Formula, Space group, Case, Functional, Remark, V/N [A^3/atom], experimental value
intermetallic BaSr2Hg4, Immm, -, hybrid DFT (HSE06), -, 34, -
Si, C2/m, +3.6% biaxial strain in the (010) plane, DFT (r2SCAN), -, 22, unstrained Si (Fd-3m): volume 20.02 Å³/atom (diffraction)
intermetallic UFe2In, Fm-3m, -, DFT (PBEsol), doubtful, 16, -
lutetium neodymium oxide LuNdO2, R-3m, -, DFT (PBEsol), -, 14, -
intermetallic Ti2Cu3Al, Cmmm, -, BEEF-vdW, -, 14, -
W3Ru4Ti, I4/mmm, -, r²SCAN+rVV10+SOC, -, 15, -
intermetallic CoNiFeCu, Pmm2, +3% biaxial strain in the (001) plane, DFT (PBEsol), -, 11, -
Ge5SSe4, I4/m, -, DFT (PBEsol), -, 21, -
Ti6RuPd, Pm-3, -, DFT-LDA, -, 15, -
NbRh5, Cmmm, -1.6% biaxial strain in the (010) plane, MACE-MPA-0 (machine-learned potential), -, 14, -
intermetallic NbCoCu4, F-43m, +3% biaxial strain in the (001) plane, r²SCAN+rVV10, -, 13, -
Ru5Ni3, Cmmm, -, DFT (PBEsol), -, 12, -
C13H10N4O5, C2, -, r²SCAN+D3(BJ), -, 10, "volume 9.89 Å³/atom (120 K, diffraction)"
α-quartz SiO2, -, -, Vashishta (force field), -, 13, volume 12.54 Å³/atom (diffraction)
SiH4, I-43m, -0.8% biaxial strain in the (111) plane, r²SCAN+rVV10, -, 13, -
Sr2Mg2ZnHg3Si4, P1, Cm order with 39% unlike pairs, DFT (PBEsol), -, 21, -